Simulation summary

LDA run on MgZnF4 (space group Cmmm), +0.8% uniaxial strain along [010] finished: a-axis lattice constant = 6.476 Å, b = 6.558 Å, cell length c = 3.038 Å, mass density = 4.265 g cm⁻³, average nearest-neighbor distance = 1.971 Å, shortest center-to-vertex distance in the Mg coordination polyhedron = 1.966 Å
PET-OMat-S (machine-learned potential) run on Ag5NiSn2 (space group Pmm2), +0.8% uniaxial strain along [001] finished: average volume per atom = 18.4 Å3/atom
LDA run on Ge2Au2Te5 (space group P-3m1), -1.6% uniaxial strain along [1-100] (remark: doubtful) finished: near-Fermi-level density of states (DOS, window half-width ≈ 0.2 eV) = 0.393 states/eV per atom
PET-OMat-S (machine-learned potential) run on HgP2 (space group P43212) finished: formation energy per atom = 0.05 eV atom⁻¹
optB88-vdW run on SiO2 (space group I4/mcm) finished: Voigt–Reuss–Hill shear modulus = 28.54 GPa, E_VRH = 74.50 GPa; vs measured: SiO2 (amorphous): Young's modulus = 69 GPa (298 K); SiO2 (amorphous, fused silica): shear modulus = 32 GPa
PBE run on NiMn2SnO6 (space group R3) finished: net spin moment = 0.60 μB per atom
MACE-MPA-0 (machine-learned potential) run on CdGeAs4C2 (space group P-6m2) finished: formation energy per atom = 0.82 eV atom⁻¹
PBE run on LaPt2B (space group P6222), +3% biaxial strain in the (0001) plane finished: average volume per atom = 18.2 Å3/atom; vs measured: unstrained LaPt2B (P6222): volume = 17.38 Å³/atom (diffraction)
WC run on FePdCo2 (space group I4/mmm), -2.4% biaxial strain in the (001) plane finished: near-Fermi-level density of states (DOS, window half-width ≈ 0.2 eV) = 1.000 states/eV per atom, average vF = 3.050 10⁵ m/s, spin polarization around the Fermi energy = -69.95 %, highest spin moment of any atom = 2.786 μB
GW (G0W0@PBE) run on Mg2ZnO3 (space group P-3m1), +0.8% uniaxial strain along [0001] finished: calculated bandgap = 5.15 eV
r2SCAN+rVV10 run on SnBi2Se4, 2D sheet finished: calculated bandgap = 0.16 eV
GFN1-xTB (tight binding) run on In6GaAlN8 (space group P3m1), -1.5% biaxial strain in the (0001) plane finished: E_strain = 3.493 meV/atom, mean biaxial stress (tension positive) = -2.368 GPa
PET-OMat-S (machine-learned potential) run on In3GaN4 (space group P3m1), +1.5% biaxial strain in the (0001) plane, other dimensions held finished: E_strain = 6.100 meV/atom, mean biaxial stress (tension positive) = 4.225 GPa
r²SCAN run on Ag2CuHgAs2S6 (space group P1) finished: near-Fermi-level density of states (DOS, window half-width ≈ 0.4 eV) = 0.395 states/eV per atom
r²SCAN run on spinel CdAl2O4 (space group Fd-3m) finished: me* = 0.33 m_e
PBEsol run on Ga6SbAs5 (space group P3m1), +3% biaxial strain in the (11-20) plane finished: E_strain = 17.41 meV/atom, mean biaxial stress (tension positive) = 3.864 GPa